Simulation summary

Crystal  Space group  Case  expt.  Functional  Remark  Result
Re2GaCsO6  P4/mmm, no. 123  strained +2.25% in shear between [100] and [001]  -  MACE-MPA-0 (machine-learned potential)  -  E(ε) − E(0) 1.016 meV/atom; shear stress component 1.044 GPa
Ni4Co4Si3Ge  Pm, no. 6  +1% axial strain in the [010] direction  -  DFT-PBE  -  D(E) averaged from about 0.4 eV below to about 0.4 eV above EF 0.774 states/eV per atom; E(ε) − E(0) 0.800 meV/atom; axial stress under uniaxial loading (tensile positive) 2.244 GPa
AlGa2ScS6  R3, no. 146  -  -  PET-MAD-S 1.6 (machine-learned potential)  -  lowest q = 0 optical phonon frequency ν_opt (minus sign if imaginary) 89.21 1/cm
Al2PbTe4  I422, no. 97  -  -  DFT-PBEsol  -  elastic modulus C33 80.83 GPa; elastic modulus C44 20.21 GPa; Poisson's ratio (Voigt–Reuss–Hill average) 0.286; longitudinal sound speed in the polycrystalline material 3.017 km s⁻¹; isotropic aggregate VS 1.652 km s⁻¹; Debye temperature (elastic) 174.8 K
hafnium titanate  C2/m, no. 12  -  HfTiO4 (orthorhombic alpha-PbO2 type, disordered, Pbcn): formation enthalpy = -2034 kJ/mol (powder, 298 K, oxide-melt solution calorimetry with tabulated oxide enthalpies)  DFT-PBE  -  formation energy per atom -3.28 eV per atom
GeS  -  sheet, on the lattice of GeSe  -  PBE+SOC  -  IP 5.24 eV
Zn2Ca  P6/mmm, no. 191  at 3 GPa  -  PET-OMat-S (machine-learned potential)  -  volume 20.6 Å^3/atom
SnFe4Ti2C  P4/mmm, no. 123  at 4 GPa  -  DFT-PBEsol  -  volume 11.3 Å^3/atom
Fe2Al2As2O9  Pbam  -  -  PBE+U  -  maximum spin magnetic moment on a single atom 4.310 μB
LiRb3Ge4  Pnma, no. 62  at the lattice parameters of K3LiGe4  -  DFT-HSE06  -  computed bandgap energy 1.80 eV
Ni3As2O8  Cmce  -  -  PBE+U  -  computed Eg sampled on the k-grid (possibly larger than the full-zone gap, set to 0 when less than 0.1 eV) 2.26 eV
GaIn7AsSb7  R3m, no. 160  -  -  PET-OMat-S (machine-learned potential)  -  formation energy per atom -0.12 eV per atom
B27 iron monoboride  -  AFM, alternating (010) planes  FeB (FeB type, Pnma): saturation moment per atom = 0.56 μB (bulk magnetic measurements)  DFT-r2SCAN  -  magnetic moment per atom 0.00 Bohr magnetons per atom
Hf2Zr3O10  I4/mmm  +3% biaxial strain in the (001) plane  -  MACE-MPA-0 (machine-learned potential)  -  volume 11.8 Å^3/atom
CuNaSe  P4/nmm, no. 129  -  -  PET-OMat-S (machine-learned potential)  without LO-TO splitting  highest optical phonon frequency at Γ 176 1/cm
SiCO4  Cmmm  -  -  DFT (LDA)  -  conduction-band effective mass 0.52 m_e